hexagonal gallium nitride, uniaxially strained by -1.2% along [1-100] by PBEsol -> average strain perpendicular to the loading direction 0.297 %
barium iron niobate (P4/mmm) by LDA -> mean density of states in a window of roughly ±0.2 eV centred on E<sub>F</sub> 0.251 states/eV per atom, spin polarisation near the Fermi level -47.77 %, maximum local spin moment 3.277 μ_B
GeZr2SiO8 (I-4) by PBEsol -> calculated density 5.630 g cm⁻³, mean distance to the closest neighbouring atom 1.790 Å, lattice constant a 4.805 Å, c-axis lattice parameter 10.51 Å, average distance from the Ge site to its 4 nearest neighbors 1.772 Å
Hf<sub>2</sub>Ba<sub>2</sub>O<sub>5</sub>S (I4/mmm) by PBE -> formation enthalpy -3.02 eV atom⁻¹
rock-salt ZrN (Fm-3m) by LDA (remark: without LO-TO splitting) -> highest phonon wavenumber at q = 0 (without LO–TO splitting) 513 cm-1
zinc metasilicate (C2/m) by PBE+D3(BJ) -> volume per atom 10.6 Å^3/atom; vs measured: ZnSiO3 (C2/c): volume 11.05 Å³/atom (diffraction)
TlI, sheet, +2% biaxial strain in its plane by SevenNet-0 (machine-learned potential) -> lowest zone-centre optic mode frequency (negative when imaginary) 17.44 cm-1
Pb<sub>5</sub>S<sub>3</sub>Se<sub>2</sub> (R-3m) by RPBE -> volume per atom 29.0 Å^3/atom
Al<sub>2</sub>CuNi (P4/mmm), biaxially strained by +3% in the (001) plane by PBE -> lattice strain perpendicular to the (001) planes -3.848 %
NbTaP<sub>2</sub> (Pmm2) by LDA -> mean density of states in a window of roughly ±0.2 eV centred on E<sub>F</sub> 0.192 states/eV per atom, ⟨v<sub>F</sub>⟩ 3.504 10⁵ m/s
InTaS<sub>2</sub> (P-6m2) by PBEsol -> volume per atom 20.4 Å^3/atom
NiMoGe<sub>4</sub> (R-3m) by LAK -> mean density of states in a window of roughly ±0.2 eV centred on E<sub>F</sub> 0.352 states/eV per atom
CsCl-type rhodium aluminide by r2SCAN -> bulk elastic modulus 211 GPa
RuTiSr<sub>2</sub>O<sub>6</sub> (P4/mbm) by PBE -> magnetic moment 0.18 μ_B/atom
barium chloride (Pnma), biaxially strained by -2.4% in the (001) plane by PBE+D3(BJ) -> calculated band gap 4.82 eV
WZrO<sub>4</sub>F<sub>2</sub> (Pmmm) by RPBE -> volume per atom 16.4 Å^3/atom
Ti<sub>4</sub>CN<sub>3</sub> (Pmmm) by GFN1-xTB (tight binding) -> volume per atom 9.4 Å^3/atom
Ba3Ti2SnO9 (Cmmm) by HSE03 -> calculated direct band gap 3.603 eV
lead(II) oxide, isolated sheet, ε<sub>biax</sub> = +1% in plane by GLLB-SC -> electron effective mass m* 0.42 m0
Nb<sub>3</sub>TaAs<sub>2</sub>P<sub>2</sub> (Pmm2), biaxially strained by -3.6% in the (001) plane by PBEsol -> calculated band gap 0.00 eV
WRuO<sub>5</sub> (I4mm), +0.75% [100]/[001] shear strain by PBEsol -> mean density of states in a window of roughly ±0.2 eV centred on E<sub>F</sub> 0.589 states/eV per atom, spin polarisation near the Fermi level -8.65 %, maximum local spin moment 0.404 μ_B, E(ε) − E(0) 0.034 meV per atom, shear stress component 0.098 GPa
HfTi3Si4 (Pmmm) by RPBE -> mean density of states in a window of roughly ±0.2 eV centred on E<sub>F</sub> 0.515 states/eV per atom
IrMoWO<sub>9</sub> (P4mm) by LDA (remark: doubtful: the average over energy may be far from the value at the Fermi level itself, and can even change the other way) -> mean density of states in a window of roughly ±0.4 eV centred on E<sub>F</sub> 0.309 states/eV per atom
MgTi11Si8 (P4/m), +0.8% biaxial strain in the (001) plane by PET-MAD-S 1.6 (machine-learned potential) -> E(ε) − E(0) 1.538 meV per atom, average in-plane stress (tensile positive) 1.986 GPa